Calculated properties

[DFT-PBE] trigonal AlCoCu2 [P-3m1]: volume = 13 Å³ per atom
[SevenNet-l3i5+D3(BJ) (machine-learned potential)] cubic Ba2O6SnTi [Fm-3m]: volume = 14 Å³ per atom
[EAM (force field)] FeNi7 [Cmmm], -1.2% uniaxial strain along [001]: volume = 11 Å³ per atom
[DFT-PBEsol] α2-trititanium aluminide: volume = 16 Å³ per atom [experiment: volume = 16.72 Å³/atom (300 K, diffraction)]
[DFT (LDA)] monoclinic As4KRbRe4 [C2/m]: volume = 21 Å³ per atom
[DFT-PBEsol] monoclinic AlAs2Ga5P4 [Cm], biaxial ε∥ = -1.5%, (100) plane: volume = 21 Å³ per atom
[PET-OMat-S (machine-learned potential)] rhombohedral Co2Ni3Si10 [R-3m]: volume = 13 Å³ per atom
[PET-OMat-S (machine-learned potential)] Co2MoVSb4 [P-6m2]: volume = 18 Å³ per atom